Calculations on calcite-type VBO3 in R-3c with LAK yield a ΔEf of -2.69 eV/atom. In experiments on BeSO4 (I-4), the formation enthalpy is -288.05 kcal/mol (α, 298 K). Calculations on BeSO₄ in I4̄ with SCAN yield a ΔEf of -2.02 eV/atom. In the lab, PrPt (Cmcm) shows a formation enthalpy of -206.9 kJ/mol (298 K, high temperature calorimetry). Calculations on PrPt in Pnma with LAK yield a ΔEf of -1.25 eV/atom. With PBE0, we obtain for Li2In2GeS6 in Cc a ΔEf of -0.89 eV/atom. Calculations on PdSe in P4₂/mbc with r2SCAN yield a ΔEf of -0.39 eV/atom. Calculations on AgTe in Pnma with r2SCAN yield a ΔEf of -0.07 eV/atom. Calculations on L12 ZrRh₃ in Pm3̄m with r²SCANh yield a ΔEf of -0.83 eV/atom. With revPBE, we obtain for Ba₂ZnWO₆ in Fm3̄m a ΔEf of -2.28 eV/atom. When GdFeO3 (Pnma) is measured, the formation enthalpy is -1370 kJ/mol (compiled experimental thermochemistry). Calculations on GdFeO₃ in Pnma with revPBE+D3 yield a ΔEf of -2.38 eV/atom. In experiments on LiOH (P4/nmm), the formation enthalpy is -487.2 kJ/mol (tetragonal, 298 K). With MS2, we obtain for LiOH in P4/nmm a ΔEf of -1.55 eV/atom. Experimentally, LiClO4 (Pnma) has a formation enthalpy of -91 kcal/mol (298 K). With PBE0, we obtain for LiClO₄ in Pnma a ΔEf of -0.56 eV/atom. When PbTiO3 (P4mm) is measured, the formation enthalpy is -1198.7 kJ/mol, or -2.4847 eV/atom (macedonite, 298.15 K). Calculations on macedonite (PbTiO₃) with PBE yield a ΔEf of -2.31 eV/atom. Experiment gives AsI3 (R-3) a formation enthalpy of -58.2 kJ/mol, or -0.151 eV/atom (D0_5, trigonal, 298 K). Calculations on AsI₃ in R3̄ with r²SCAN+rVV10, corrected for spin-orbit coupling yield a ΔEf of -0.19 eV/atom. Calculations on Ga₄SnS₇ in Pc with PBE0 yield a ΔEf of -0.76 eV/atom. With LDA, we obtain for Cr₂AlC MAX phase in P6₃/mmc a ΔEf of -0.24 eV/atom. As measured, NiTe2 (P-3m1) has a formation enthalpy of -21 kcal/mol (298 K). Calculations on 1T-NiTe₂ with optB86b-vdW yield a ΔEf of -0.23 eV/atom. With revTPSS, we obtain for yttrium gallium garnet (Y₃Ga₅O₁₂) a ΔEf of -2.60 eV/atom. With HSE06+D3, we obtain for In₄(P₂S₆)₃ in P2₁/c a ΔEf of -0.47 eV/atom. Calculations on K₄Nb₆O₁₇ in Pna2₁ with r²SCAN+rVV10 yield a ΔEf of -2.83 eV/atom. With LDA, we obtain for tetragonal CsAuCl3 perovskite in I4/mmm a ΔEf of -1.25 eV/atom. With HSE06, corrected for spin-orbit coupling, we obtain for tetragonal scheelite BiVO4 in I41/a a ΔEf of -1.85 eV/atom. With r²SCAN+D4, we obtain for Li2In2GeSe6 in Cc a ΔEf of -0.83 eV/atom. When RhGa (Pm-3m) is measured, the formation enthalpy is -146.4 kJ/mol (powder, high-temperature direct synthesis calorimetry). With optB86b-vdW, we obtain for B2 RhGa a ΔEf of -0.66 eV/atom. With BLYP, we obtain for kagome-staircase Ni₃V₂O₈ a ΔEf of -1.75 eV/atom.